Sb₂S₃ (R3̄m, rhombohedral), 2D sheet, 2 layers | HSE06@PBE | ionization energy 5.8 eV
Si₆C₃SnGe₂ (010) surface (Cm, monoclinic), 16.2 Å film | r2SCAN+SOC | work function 4.9 eV
SiGe (001) surface (C2/m, monoclinic), 13.4 Å film, hydrogen-capped | AM05 | ionization energy 4.6 eV
TiHfO₄ (Pmc2₁, orthorhombic), neutral interstitial Cu, 24-atom cell, from the pure elements | r²SCAN | defect formation energy 2.3 eV
In3AlN4 (Pmc21) | LDA | volume 14 Å³/atom
SnTiS₄ (C2/m, monoclinic), 2D sheet, 2 layers | PBE+D3(BJ) (remark: doubtful) | work function 6.3 eV
Co₃PtPd₂O₆ (C2/m, monoclinic) | PBEsol | volume 10 Å³/atom
Ni₃Fe₄ (C2/m, monoclinic) | MACE-MPA-0 (machine-learned potential) | energy of formation 0.0 eV/atom
wurtzite ZnTe (101̄0) surface (P6₃mc, hexagonal), 11.1 Å film | PBEsol | mean distance to the nearest neighbour 2.584 Å | distance between the film's outermost nuclei 9.149 Å | shortest distance between two atoms 2.520 Å
W (Im-3m), neutral N interstitial, 32-atom cell, from the pure elements | PBE (remark: doubtful) | defect formation energy 1.4 eV
PbNa (110) surface (P4/mmm, tetragonal), 9.5 Å film | PBEsol | work function 3.4 eV
NbHfSe₄ (P2/m, monoclinic), 2D sheet, 1 layer | PBEsol | density of states within about 0.2 eV of the Fermi level 0.415 states/eV per atom
Ta2Nb2AsP3 (Cm) | MS2 | theoretical gap between filled and empty levels 0.000 eV
CdPdHf₄ (100) surface (C2/m, monoclinic), 11.8 Å film | PBE | work function 3.9 eV
orthorhombic IrSi | MACE-MPA-0 (machine-learned potential) | energy of formation -0.7 eV/atom; vs measured: formation enthalpy -128.8 kJ/mol (powder, high-temperature direct synthesis calorimetry)
yellow-phase PbCsI₃ (010) surface, 7.1 Å film | PBEsol | mean distance to the nearest neighbour 3.208 Å | distance between the film's outermost nuclei 7.101 Å | shortest distance between two atoms 2.955 Å
MgSb₂ (P2₁/m, monoclinic) | PBEsol | volume 26 Å³/atom
AlAg (Pm, monoclinic) | PBEsol | density of states within about 0.4 eV of the Fermi level 0.313 states/eV per atom
TiSiO₄ (100) surface (Pmn2₁, orthorhombic), 7.0 Å film | PBEsol | surface energy 1.9 J/m2
GaAlO3 (R3c) | PBEsol | lattice constant a 4.890 Å | lattice constant c 13.20 Å | density 5.273 g/cm³ | mean distance to the nearest neighbour 1.885 Å | shortest distance between two atoms 1.878 Å
Cr₂Ti₃N₅ (100) surface (C2/m, monoclinic), 17.0 Å film | PET-OMat-S (machine-learned potential) | surface energy 2.2 J/m2
Ti₂Zr₂Si₃Ge (P1, triclinic), neutral Si antisite on the Ge site, 32-atom cell | PBEsol | density of states within about 0.4 eV of the Fermi level 0.406 states/eV per atom
omega-phase Ti, substitutional vanadium impurity (11-fold site), 1 in 36 | r²SCAN | density of states within about 0.4 eV of the Fermi level 1.015 states/eV per atom
WMoNa₄O₈ (F4̄3m, cubic) | LAK (remark: doubtful) | mean electron mass 7.82 m_e